Computed values

Q: What does Slack's formula on r2SCAN's elastic constants give for Ta2Ba2O7 [Cmcm]?
A: The lattice thermal conductivity at 300 K by Slack's formula is 6.1 W/(m K).

Q: What does r2SCAN+U give for VTi2O4 [Fdd2]?
A: The shear modulus is 86 GPa and the Young's modulus is 221 GPa.

Q: What does r2SCAN give for Fe3Ni12Zn [P4/mmm]?
A: The net magnetic moment is 1.07 μB per atom.

Task: estimate the r2SCAN result for Ni2ThH6 [P-62m].
Answer: volume 8.0 Å³ per atom

Q: What does r2SCAN give for the (110) Rh5CaP3 surface [Cmcm]?
A: The work function is 4.48 eV.

Q: What does r2SCAN+rVV10 give for ordered MgSe0.2S0.8 [I4/mmm]?
A: The volume is 18.1 Å³ per atom.

Q: What does HSE06 give for Al2Ba2NaH11 [I4/mmm]?
A: The calculated least direct gap is 3.51 eV.

Q: What does r2SCAN give for CaScSb [I4/mmm]?
A: The density is 4.14 g/cm³, the energy above competing phases is -5 meV/atom, the cohesive energy is 3.89 eV/atom and the states at Fermi level is 0.48 per eV per atom.

Q: What does r2SCANh give for half-Heusler lithium zinc antimonide?
A: The calculated band gap is 1.61 eV.

Task: estimate the r2SCAN result for MgCa2O3 [P-3m1].
Answer: volume 12.2 Å³ per atom

Task: estimate the r2SCAN+U result for TiCrSbO6 [P42nm].
Answer: volume 10.7 Å³ per atom

Task: estimate the r2SCAN+rVV10 result for the (001) surface of β-BiI [C2/m].
Answer: surface energy 0.14 J/m²

Q: What does r2SCAN give for ZnTi3N [Pm-3m]?
A: The calculated band gap is 0.00 eV.

Q: What does r2SCAN+rVV10 give for the (131) Pt5Fe surface [Cmmm]?
A: The work function is 5.52 eV.

Task: estimate the r2SCAN result for Cs2Ni3S4 [Fmmm].
Answer: density 4.28 g/cm³, energy above competing phases -104 meV/atom and cohesive energy 3.91 eV/atom

Task: estimate the r2SCAN result for B2 RhLu.
Answer: formation energy -1.00 eV per atom

Task: estimate the r2SCAN result for the (116) SnInZr surface [I41/amd].
Answer: surface energy 0.82 J/m²

Q: What does r2SCAN give for Au4Sb2O5 [Pnna]?
A: The volume is 16.4 Å³ per atom.

Q: What does r2SCAN give for Al2Fe6B [P-62m]?
A: The calculated band gap is 0.00 eV.

Task: estimate the r2SCAN result for Ga2Ir2Ca3 [Pbcm].
Answer: volume 22.0 Å³ per atom

Task: estimate the r2SCAN+rVV10 result for the (131) InSm4S2 surface [Cmcm].
Answer: surface energy 1.13 J/m²

Task: estimate the r2SCAN+rVV10 result for stannite AZTS.
Answer: formation energy -0.47 eV per atom

Q: What does r2SCAN+U give for VBa2Si2O8 [P4bm]?
A: The volume is 14.6 Å³ per atom.
When VBa2Si2O8 (P4bm) is measured, the volume is 14.53 Å³/atom (diffraction).

Task: estimate the AFQMC on the volume (with the RPA's size correction) result for RbCaF3 (rubidium calcium trifluoride) [Pm-3m].
Answer: bulk modulus by AFQMC 58.3 GPa, volume by AFQMC 17.65 Å³ per atom and correction by AFQMC to the volume 0.2 %
As measured, it has a bulk modulus of 50.33 GPa (cubic perovskite, 298 K, adiabatic, from single-crystal elastic constants, ultrasonic pulse) and a volume of 17.56 Å³/atom (diffraction).

Q: What does derived from the RPA on the volume (on r2SCAN's orbitals) give for SrSiN2 [P21/c]?
A: The density by the RPA is 4.362 g/cm³.

Task: estimate the r2SCAN result for the (100) surface of ZrMn4Ni15 [P4/mmm].
Answer: surface energy 2.40 J/m²

Task: estimate the the RPA on a reaction (on r2SCAN's orbitals) result for Sc6MnSb2 [P-62m].
Answer: energy given off on taking up H2 by the RPA 2.21 eV per molecule

Task: estimate the r2SCAN result for the (111) CoFe3 surface [P4/mmm].
Answer: work function 4.92 eV

Q: What does diffusion Monte Carlo on cohesion (with LDA's fixed nodes, against r2SCAN+rVV10) give for Mg2BaSe3 [Immm]?
A: The correction by diffusion Monte Carlo to the cohesive energy is -0.15 eV per atom.

Q: What does r2SCAN give for Pd4Mn [I4/m]?
A: The shear modulus is 53 GPa and the Young's modulus is 144 GPa.

Q: What does r2SCAN give for alpha-PbO2-type zinc(II) fluoride?
A: The formation energy is -2.59 eV per atom.
In experiments on ZnF2 (P42/mnm), the formation enthalpy is -764.4 kJ/mol (298 K, fluorine bomb calorimetry).

Q: What does r2SCAN give for NiLaCa [Cmcm]?
A: The shear modulus is 11 GPa and the Young's modulus is 30 GPa.